Compound, Symmetry, Case, Theory, Remark, Result, experiment
C10H4Cl2N4S4, P21/c, -, r2SCAN+D3(BJ)-ATM, doubtful, hole effective mass (harmonic mean over directions) 2.167 mₑ, -
Bi3SbSeTe5, Pm, +1% biaxial strain in the (001) plane, HSE06+D3, -, unit-cell parameter a 7.532 Å; lattice parameter b 4.350 Å; c 10.47 Å; ρ_calc 7.309 g/cm3; average distance from each atom to its closest neighbor 3.017 Å; shortest Sb nearest-neighbour distance 2.936 Å, -
BaPb3, No. 166, +1.6% (0001) biaxial strain, PBEsol, -, atomic volume 33.2 Å³/atom, -
Hf9Ni11, No. 87, at p = 6 GPa, PBEsol, -, computed Eg 0.00 eV, -
Mo3RuIrPt, Amm2, at 8 GPa, revTPSS, -, computed Eg 0.00 eV, -
AsLiSr, No. 194, -, WC, -, bulk modulus B 44 GPa, -
Mg3MnO4, No. 47, +1.6% (010) biaxial strain, PET-OMat-S (machine-learned potential), -, atomic volume 10.3 Å³/atom, -
C2H6N10O2, No. 2, at p = 6 GPa, rVV10, -, atomic volume 7.6 Å³/atom, "C2H6N10O2 (P-1) at ambient pressure: volume 8.77 Å³/atom (298 K, diffraction)"
BMg3N3, No. 123, +0.75% (100) biaxial strain, r2SCAN, without LO-TO splitting, maximum zone-center phonon frequency (no LO-TO splitting) 1765 cm⁻¹, -
GeInLi2Sr, No. 107, -, PBEsol, -, enthalpy of formation -0.36 eV atom⁻¹, -
KLi2LaI6, R3, -, HSE06, doubtful, hole effective mass (harmonic mean over directions) 1.134 mₑ, -
As2BaMnO2PbZn2, No. 107, -, r2SCAN, -, enthalpy of formation -1.17 eV atom⁻¹, -
Ag2Mg2Sb4Sr3, No. 164, -, r2SCAN, -, c13 21.37 GPa; c33 64.48 GPa; c44 27.47 GPa; Poisson's ratio (Voigt–Reuss–Hill average) 0.229; polycrystalline longitudinal sound velocity 4.046 km/s; transverse elastic wave velocity in the polycrystal 2.398 km/s, -
Cs3RbI4, Im-3m, -, HSE06@PBE, -, "computed direct gap Eg,dir 4.517 eV", -
ordered Hf0.5Zr0.5NiAuAl, No. 156, -, PBEsol, -, enthalpy of formation -0.63 eV atom⁻¹, -
Pb3SnS4, C2/c, -0.5% uniaxial strain along [001], N12, -, computed Eg 0.31 eV, -